DFT results

MgHfY2 intermetallic in Pmm2, No. 25, at 8 GPa / DFT (PBEsol) / a-axis lattice constant: 3.100 Å / b: 5.118 Å / c: 5.778 Å / crystal density: 6.894 g/cm3 / average nearest-neighbour interatomic distance: 3.100 Å / mean distance between the yttrium site and the 12 closest atoms: 3.192 Å
kieserite-type H2CoSeO5, -3% biaxial strain in the (001) plane / DFT (PBE) / a-axis lattice constant: 6.874 Å / b: 7.922 Å / c: 7.808 Å / crystal density: 3.796 g/cm3 / average nearest-neighbour interatomic distance: 1.487 Å / shortest bond length from H to its first coordination sphere: 1.004 Å
AuCuSn2 in P-3m1, +1.5% uniaxial strain along [0001] / DFT (PBEsol) / a-axis lattice constant: 4.208 Å / c: 5.329 Å / crystal density: 10.12 g/cm3 / average nearest-neighbour interatomic distance: 2.690 Å / shortest bond length from Sn to its first coordination sphere: 2.715 Å / d_max from Sn to its first coordination shell: 2.830 Å; vs measured: unstrained AuCuSn2 (P-3m1): a = 4.26, c = 5.269 Å (single crystal, X-ray diffraction)
magnesium manganese telluride MgMnTe2 in P-4m2, No. 115, +2.4% uniaxial strain along [001] / DFT (PBE) / a-axis lattice constant: 4.476 Å / c: 6.548 Å / crystal density: 4.234 g/cm3 / average nearest-neighbour interatomic distance: 2.752 Å / shortest bond length from Te to its first coordination sphere: 2.730 Å / d_max from Te to its first coordination shell: 2.817 Å
praseodymium ruthenium carbide PrRu3C2 in P6/mmm, No. 191 / DFT (PBE) / a-axis lattice constant: 5.532 Å / c: 2.877 Å / crystal density: 10.20 g/cm3 / average nearest-neighbour interatomic distance: 2.271 Å
bismuth vanadium carbide BiVC2 in R3m, No. 160 / PBE+D3(BJ) / a-axis lattice constant: 3.350 Å / c: 20.34 Å / crystal density: 7.153 g/cm3 / average nearest-neighbour interatomic distance: 2.016 Å
HfTiO4 in I41md, at 15 GPa / DFT (r2SCAN) / a-axis lattice constant: 6.515 Å / c: 6.097 Å / crystal density: 7.451 g/cm3 / average nearest-neighbour interatomic distance: 1.940 Å / mean distance between the titanium site and the 6 closest atoms: 1.942 Å; vs measured: HfTiO4 (Pbcn) at ambient pressure: density = 7.21 g/cm³
PtCoO2 delafossite / DFT (r2SCAN) / a-axis lattice constant: 2.824 Å / c: 17.84 Å / crystal density: 11.56 g/cm3 / average nearest-neighbour interatomic distance: 1.924 Å / shortest bond length from Pt to its first coordination sphere: 2.003 Å / d_max from Pt to its first coordination shell: 2.003 Å; vs measured: a = 2.82, c = 17.8 Å (delafossite)
ordered GaAs0.8Sb0.2 in Imm2, No. 44, +1% biaxial strain in the (010) plane / DFT (PBEsol) / a-axis lattice constant: 4.114 Å / b: 20.24 Å / c: 5.797 Å / crystal density: 5.298 g/cm3 / average nearest-neighbour interatomic distance: 2.475 Å / shortest bond length from As to its first coordination sphere: 2.456 Å
galena (PbS) in Fm-3m / DFT (PBE) / a-axis lattice constant: 6.007 Å / crystal density: 7.330 g/cm3 / average nearest-neighbour interatomic distance: 3.004 Å / shortest bond length from S to its first coordination sphere: 3.004 Å / d_max from S to its first coordination shell: 3.004 Å; vs measured: a = 5.94 Å (cubic), density = 7.58 g/cm³ (galena)
MgGeN2 in P3m1, No. 156 / DFT (PBEsol) / a-axis lattice constant: 3.209 Å / c: 5.372 Å / crystal density: 4.330 g/cm3 / average nearest-neighbour interatomic distance: 1.876 Å; vs measured: MgGeN2 (Pna21): density = 4.41 g/cm³ (X-ray density, X-ray powder diffraction)
SbVSe4, sheet, +0.8% uniaxial strain in its plane, at right angles to a shortest lattice vector / DFT (PBEsol) / a-axis lattice constant: 3.506 Å / b: 6.680 Å / average nearest-neighbour interatomic distance: 2.518 Å / separation of the outermost nuclei along the surface normal: 3.083 Å / shortest bond length from Sb to its first coordination sphere: 2.730 Å / d_max from Sb to its first coordination shell: 2.739 Å
In3SbBi2 in Pmm2, No. 25, +2% biaxial strain in the (001) plane / DFT (PBEsol) / a-axis lattice constant: 4.900 Å / b: 14.99 Å / c: 4.745 Å / crystal density: 8.425 g/cm3 / average nearest-neighbour interatomic distance: 3.072 Å / shortest bond length from Sb to its first coordination sphere: 3.042 Å
CoCu in P-6m2 / DFT (PBEsol) / a-axis lattice constant: 2.467 Å / c: 4.179 Å / crystal density: 9.237 g/cm3 / average nearest-neighbour interatomic distance: 2.467 Å
I-AuBr in I41/amd, No. 141 / PBE+D3(BJ) / a-axis lattice constant: 7.021 Å / crystal density: 8.166 g/cm3; vs measured: a = 6.94, c = 9.252 Å (diffraction); AuBr (phase not stated): density = 7.9 g/cm³
barium titanium tin oxide Ba2TiSnO6 in Pmm2, No. 25 / DFT (PBEsol) / a-axis lattice constant: 4.056 Å / b: 8.059 Å / c: 4.111 Å / crystal density: 6.638 g/cm3 / average nearest-neighbour interatomic distance: 2.129 Å
yttrium gallium antimonide Y3GaSb4 in P3m1, No. 156, at 8 GPa / DFT (PBE) / a-axis lattice constant: 4.877 Å / c: 11.96 Å / crystal density: 5.550 g/cm3 / average nearest-neighbour interatomic distance: 2.826 Å / average distance from the Sb site to its first coordination shell: 2.891 Å
In2Al3As5 in C2, +1% biaxial strain in the (001) plane / DFT (PBE) / a-axis lattice constant: 13.30 Å / b: 5.964 Å / c: 9.352 Å / crystal density: 4.380 g/cm3 / average nearest-neighbour interatomic distance: 2.525 Å / shortest bond length from Al to its first coordination sphere: 2.484 Å
ordered MgSe0.25Te0.75 in Cm, No. 8, +1.5% biaxial strain in the (001) plane / DFT (PBE) / a-axis lattice constant: 16.86 Å / b: 4.586 Å / c: 7.746 Å / crystal density: 3.541 g/cm3 / average nearest-neighbour interatomic distance: 2.720 Å / shortest bond length from Se to its first coordination sphere: 2.639 Å
copper indium tungsten oxide CuInW2O8 in P2, No. 3, +1% uniaxial strain along [001] / DFT (PBEsol) / a-axis lattice constant: 4.760 Å / b: 5.767 Å / c: 5.036 Å / crystal density: 8.099 g/cm3 / average nearest-neighbour interatomic distance: 1.902 Å / shortest bond length from Cu to its first coordination sphere: 2.073 Å
tantalum niobium tungsten carbide Ta2Nb2WC5 in R-3m, No. 166 / DFT (PBEsol) / a-axis lattice constant: 3.129 Å / c: 38.26 Å / crystal density: 12.15 g/cm3 / average nearest-neighbour interatomic distance: 2.202 Å
Ni3Ag3Sn2 in Pm / DFT (PBEsol) / a-axis lattice constant: 5.224 Å / b: 4.333 Å / c: 5.447 Å / crystal density: 9.942 g/cm3 / average nearest-neighbour interatomic distance: 2.588 Å / β angle of the conventional unit cell: 93.11 °
Zr2NbCo intermetallic in I-42m, No. 121 / DFT (PBE) / a-axis lattice constant: 10.46 Å / c: 5.399 Å
yttrium gallium aluminum nitride YGa2AlN4 in Pm, No. 6, +1.6% biaxial strain in the (001) plane / DFT (PBEsol) / a-axis lattice constant: 5.282 Å / b: 3.358 Å / c: 5.776 Å / crystal density: 5.047 g/cm3 / average nearest-neighbour interatomic distance: 1.954 Å / shortest bond length from Y to its first coordination sphere: 2.145 Å